Calculated properties

Task: estimate the r²SCAN result for monoclinic Mo$_2$As$_3$ (space group #12) (-1% uniaxial strain along [001]).
Answer: atomic volume 17.3 Å³ per atom

Task: estimate the PET-OMat-S (machine-learned potential) result for orthorhombic Fe$_3$CoNi$_8$ (space group #65).
Answer: atomic volume 11.0 Å³ per atom

Q: What does GGA-PBEsol give for wolframite InTaO$_4$ (space group #13) (-2% biaxial strain in the (010) plane)?
A: The absorption edge at α = 10 μm⁻¹ is 4.202 eV, the reflectance (589 nm) is 16.29 %, the n(589 nm) is 2.354, the 589 nm extinction coefficient is 0.000, the n(193 nm) is 2.017 and the 193 nm extinction coefficient is 1.546.

As measured, Fe3Ge (P63/mmc) has a = 5.175, c = 4.226 Å.
Q: What does GGA-PBEsol give for D019 Fe3Ge (space group P63/mmc)?
A: The theoretical density is 8.685 g/cm^3, the mean nearest-neighbour distance is 2.480 Å, the lattice parameter a is 5.058 Å, the c is 4.145 Å and the Ge-site bond length averaged over the 12 nearest neighbours is 2.543 Å.

Q: What does OFR2 give for tetragonal KFeP (space group #129) (at 1.5 GPa)?
A: The computed band gap is 0.00 eV.

Task: estimate the r²SCAN+D3(BJ) result for C6Cl2As2S4 (space group P21/c).
Answer: ΔE$_f$ 0.11 eV/atom

Q: What does r²SCAN give for monoclinic Au$_2$GaS$_3$ (space group #9)?
A: The D(E) averaged from about 0.4 eV below to about 0.4 eV above E$_F$ is 0.266 states/eV per atom.

Task: estimate the HSE result for trigonal Ga$_2$Al$_2$NSb$_3$ (space group #156) (on the lattice of Ga2Al2NAs3).
Answer: computed band gap 0.00 eV

Q: What does r²SCAN give for rhombohedral TlFeCl$_6$ (space group #148)?
A: The ΔE$_f$ is -0.89 eV/atom.

Q: What does HSE06+D3(BJ) give for Nb3TeI7 (space group P3m1) (+1.6% uniaxial strain along [11-20], other dimensions held)?
A: The computed min. direct gap is 1.200 eV.

Q: What does GGA-PBEsol give for tetragonal CdTiGa$_2$ (space group #123)?
A: The bulk modulus B$_0$ is 105 GPa.

Q: What does rVV10 give for C12H8O2S (space group C2/c)?
A: The orientationally averaged effective hole mass (harmonic average) is 2.896 m_e.

Task: estimate the GW (G0W0 from r²SCAN) result for rhombohedral GeI$_3$ (space group #148) (+1.5% biaxial strain in the (10-10) plane).
Answer: computed band gap 3.98 eV

Q: What does GGA-PBEsol give for Li7Au2 (space group P-31m)?
A: The atomic volume is 16.4 Å³ per atom.

Q: What does r²SCAN give for TiAlN2 (space group Pmma) (remark: doubtful)?
A: The energy difference ΔE with respect to the P3m1 ordered configuration is -50.19 meV per atom.

Q: What does DFT-LDA give for hexagonal Ga$_2$SbAs (space group #187) (remark: doubtful: it includes the strain energy of another functional's geometry)?
A: The ΔE$_f$ is 0.02 eV/atom.

Task: estimate the r²SCAN result for hexagonal Hf$_3$Pt$_2$NiAl$_3$ (space group #189) (+0.8% uniaxial strain along [0001]).
Answer: mean strain normal to the load axis -0.320 %

Task: estimate the BEEF-vdW result for tetragonal Ir$_3$Ni$_2$Cu (space group #99).
Answer: atomic volume 13.2 Å³ per atom

Task: estimate the HSEsol result for tetragonal Pt$_4$Zn$_3$Al (space group #139).
Answer: computed band gap 0.00 eV

Task: estimate the TASK result for monoclinic RaN$_2$ (space group #15).
Answer: D(E) averaged from about 0.2 eV below to about 0.2 eV above E$_F$ 0.600 states/eV per atom

Q: What does GGA-PBEsol give for tetragonal Ag$_4$MoTe$_4$ (space group #121)?
A: The atomic volume is 28.0 Å³ per atom.

Task: estimate the GGA-PBEsol result for orthorhombic HfVAl$_2$N$_2$ (space group #38).
Answer: theoretical density 7.053 g/cm^3, mean nearest-neighbour distance 2.021 Å, lattice parameter a 2.983 Å, b lattice parameter 7.058 Å, c 6.965 Å and Al-site bond length averaged over the 3 nearest neighbours 2.085 Å

Q: What does BEEF-vdW give for tetragonal TiNi$_3$ (space group #139)?
A: The D(E) averaged from about 0.2 eV below to about 0.2 eV above E$_F$ is 0.821 states/eV per atom, the Fermi-surface average of v$_F$ is 2.173 10⁵ m/s and the energy relative to the P63/mmc phase is 55.20 meV per atom.

Q: What does HSE give for P3Cl14Br (space group I4/m) (-1% uniaxial strain along [110])?
A: The atomic volume is 28.4 Å³ per atom.